Computed values

We ran DFT-HSE06 on In5GaN2As4 (Cm) and found that its computed band gap is 0.0 eV. We ran DFT-HSE06 on VPd<sub>2</sub>Au (P4/mmm) and found that its computed band gap is 0.0 eV. When C<sub>18</sub>H<sub>12</sub>N<sub>2</sub>S<sub>2</sub> (P-1) is calculated with HSE06+D3(BJ), the computed band gap is 1.0 eV. We ran MGGAC on AgZnGaSe<sub>3</sub> (Cm) (+1.5% uniaxial deformation along [010]) and found that its computed band gap is 1.1 eV. When chlorine (Cl) (Cmce) is calculated with MGGAC, the computed band gap is 3.2 eV. When Y3PSb2 (P-3m1) (+1.5% biaxial strain in the (0001) plane, other dimensions held) is calculated with DFT-r2SCAN, the computed band gap is 0.0 eV. When RbZnCrF<sub>6</sub> (P312) is calculated with DFT-HSE06, the computed band gap is 5.5 eV. We ran DFT (LDA) on Sb2AsTe (C2/m) (+4.5% shear strain between [010] and [100]) and found that its computed band gap is 0.0 eV. We ran HSEsol on Pb<sub>5</sub>S<sub>2</sub>SeTe<sub>2</sub> (I4mm) (+1.6% equibiaxial strain in (110)) and found that its computed band gap is 0.9 eV. When CsK<sub>2</sub>RhO<sub>2</sub> (I4/mmm) ((001) in-plane biaxial strain of +3%, no out-of-plane cell relaxation) is calculated with DFT-HSE06, the computed band gap is 2.7 eV. We ran HSE12 on Hg<sub>2</sub>Mg<sub>3</sub>S<sub>4</sub>Se (R3m) (under +4.5% shear between [11-20] and [0001]) and found that its computed band gap is 1.8 eV. When rhombohedral bismuth selenide (R-3m) (-1.5% uniaxial deformation along [1-100]) is calculated with HSE06+D3, the computed band gap is 0.9 eV. In the lab, unstrained Bi2Se3 (quintuple-layer structure, R-3m) shows a band gap of 0.3 eV (ARPES). When GeSn<sub>3</sub>TeSe<sub>3</sub> (Amm2) is calculated with DFT-HSE06, the computed band gap is 0.0 eV. When Nb<sub>3</sub>RuMo<sub>4</sub> (P4/mmm) is calculated with DFT-HSE06, the computed band gap is 0.0 eV. We ran optPBE-vdW on V<sub>3</sub>S<sub>3</sub>Se<sub>2</sub>Te (P3m1) and found that its computed band gap is 0.0 eV. We ran DD-r2SCANH on YCuS<sub>2</sub> (C2/m) and found that its computed band gap is 2.7 eV. We ran HISS on C<sub>2</sub>H<sub>6</sub>S<sub>2</sub> (P2<sub>1</sub>2<sub>1</sub>2<sub>1</sub>) (under +1.5% shear between [100] and [010]) and found that its computed band gap is 5.9 eV. We ran HISS on NaPuCO₅ (P6₃/mmc) and found that its computed band gap is 6.0 eV. We ran DFT-HSE06 on barium orthosilicate (Ba<sub>2</sub>SiO<sub>4</sub>) (P2<sub>1</sub>/m) (-3.6% equibiaxial strain in (100)) and found that its computed band gap is 6.2 eV. We ran HSE06+D3 on C<sub>6</sub>H<sub>8</sub>N<sub>10</sub>O<sub>10</sub> (P-1) (-0.8% equibiaxial strain in (010)) and found that its computed band gap is 3.6 eV. When TaP (I41md) (-1% uniaxial strain along [001]) is calculated with SCAN+rVV10, the computed band gap is 0.0 eV. When unstrained TaP (I41md) is measured, the band gap is 0 eV (metallic, no gap). When Sr<sub>3</sub>Pb<sub>3</sub>N<sub>2</sub>Bi<sub>2</sub> (P-3m1) is calculated with B3LYP (remark: doubtful), the computed band gap is 0.6 eV. When C<sub>6</sub>H<sub>8</sub>Br<sub>4</sub>Hg<sub>2</sub>N<sub>2</sub> (P-1) is calculated with rVV10, the computed band gap is 2.2 eV. We ran DFT-HSE06 on In3Al2Sb3As2 (Cm) and found that its computed band gap is 0.8 eV.